crystal; space group; measured; functional; result
α-Ti; P63/mmc; volume = 17.66 Å³/atom (diffraction); CHGNet 0.3.0 (machine-learned potential); volume 17.4 Å³ per atom
Mg2LaNi9; No. 166; -; optB88-vdW; "density of states within about 0.4 eV of the Fermi level 0.995 states/eV per atom; largest spin moment on one atom 0.213 μB"